Calculated properties

We ran PBE+D3(BJ) on ordered Sb2S1.5Se1.5 (Pm) (uniaxial strain ∥ [010]: +0.5%) and found that its calculated Eg (direct) is 0.889 eV. When Sb2S1.5Se1.5 (alloy, Pnma) is measured, the band gap is 1.33 eV (nanostructure, optical absorption).
We ran PBE on Ag5CuSn2 (Pmm2) (uniaxial strain ∥ [100]: +1.2%) and found that its atomic volume is 19 Å3/atom.
When Ti2Si3C5 (P3m1) (uniaxially strained by +2.4% along [1-100], zero transverse strain) is calculated with PBEsol, the electron band mass is 0.83 m₀.
We ran WC on WSbCl (P-6m2) and found that its D(E) averaged from about 0.2 eV below to about 0.2 eV above EF is 0.743 states/eV per atom.